With vdW-DF3-opt2, we obtain for T′-Nd2CuO4 (space group I4/mmm) a volume of 13.6 Å³/atom. Experimentally, Nd2CuO4 (I4/mmm) has a volume of 13.53 Å³/atom (diffraction).